{"formula": "cubic ordered NpAs0.25P0.75", "sg": "Im-3m", "xc": "OFR2", "DOS within ~0.4 eV of EF [states/eV per atom]": 1.657, "spin polarization near the Fermi level [%]": 84.58, "maximum spin magnetic moment on a single atom [μ_B]": 3.766}
{"formula": "In3Al2Sb5", "sg": "I-4m2", "case": "(100) surface, 4.5 Å film", "xc": "HSE12s", "calculated direct band gap [eV]": 1.526}
{"formula": "Sr2Pb4Te3Se3", "sg": "C2/m", "xc": "GLLB-SC", "CBM effective mass [m0]": 0.22}
{"formula": "Ga6AlAs6Sb", "sg": "R3m", "xc": "DFT (r2SCAN)", "cell parameter a [Å]": 4.057, "unit cell dimension c [Å]": 69.57}
{"formula": "GeP", "case": "point defect Si_P in a sheet, 1-in-18 replacement", "xc": "DFT-LDA", "ionization energy [eV]": 5.45}
{"formula": "trigonal AsP", "sg": "P3m1", "case": "nanosheet, N = 4 layers", "xc": "rVV10", "remark": "doubtful", "E_vac − EF [eV]": 5.22}
{"formula": "GdSi", "case": "(010) slab, around 8 angstroms thick, outermost gadolinium swapped out for titanium", "xc": "HISS", "calculated bandgap energy [eV]": 0.00}
{"formula": "rhombohedral Cr2GaN", "sg": "R3m", "xc": "PBEsol+DMFT", "largest screened d-shell local moment in the paramagnetic phase [μ_B]": 0.968, "highest instantaneous on-site magnetic moment of the d electrons [μ_B]": 2.200, "quasiparticle mass renormalization": 2.029}
{"formula": "Zn3Ga2Ge3N8", "sg": "Cmm2", "xc": "DFT (r2SCAN)", "DOS within ~0.4 eV of EF [states/eV per atom]": 0.034}
{"formula": "tetragonal Sr2IrO4", "sg": "I4/mmm", "experiment": "Sr2IrO4 (I41/acd): volume 13.89 Å³/atom (diffraction)", "xc": "MACE-MPA-0 (machine-learned potential)", "volume per atom [Å³ per atom]": 14.3}
{"formula": "tetragonal BaMg2Bi2(101)", "sg": "I4/mmm", "case": "17.6 Å thick film", "xc": "PET-OMAD-S (machine-learned potential)", "γ_surf [J m-2]": 0.50}
{"formula": "monoclinic V2OF4", "sg": "C2/c", "xc": "HISS", "volume per atom [Å³ per atom]": 11.7}